{"compound": "PtAu", "space_group": "R-3m", "system": "neutral Au-on-Pt antisite defect, Au-rich case, periodic cell with 32 atoms", "method": "r2SCAN meta-GGA", "defect formation energy [eV]": 0.1}
{"compound": "TaNbCN", "space_group": "R3m", "system": "neutral N vacancy, 28-atom cell, from the pure elements", "method": "PET-OMAD-S (machine-learned potential)", "defect formation energy [eV]": 1.8}
{"compound": "Bi2ScSbSe2Te4", "system": "neutral Sb-on-Bi antisite (6-fold site) in a sheet, 20-atom cell, from the pure elements", "method": "MACE-MPA-0 (machine-learned potential)", "defect formation energy [eV]": 0.4}
{"compound": "Pd", "space_group": "Fm-3m", "system": "neutral Pd vacancy, 27-atom cell, from the pure elements", "method": "GFN1-xTB (tight binding)", "defect formation energy [eV]": 0.9, "experimental value": "Pd (Fm-3m): vacancy formation energy 1.85 eV (by positron annihilation)"}
{"compound": "Al2O3", "space_group": "R-3", "system": "neutral O vacancy, 40-atom cell, O-rich", "method": "DFT (PBEsol)", "defect formation energy [eV]": 6.8}
{"compound": "TiNbCN", "space_group": "P4/mmm", "system": "neutral N-on-C antisite, 32-atom cell, from the pure elements", "method": "MACE-MPA-0 (machine-learned potential)", "defect formation energy [eV]": -1.1}
{"compound": "Ca2CuO2Br2", "system": "neutral Br vacancy in a sheet, 28-atom host supercell, chemical potentials taken from the elemental phases", "method": "PET-OMAD-S (machine-learned potential)", "defect formation energy [eV]": 2.4}
{"compound": "chromia", "space_group": "R-3c", "system": "neutral interstitial H, Cr-rich case, periodic cell with 40 atoms", "method": "r²SCAN+rVV10", "remark": "doubtful: it includes the strain energy of another functional's geometry", "defect formation energy [eV]": 2.2}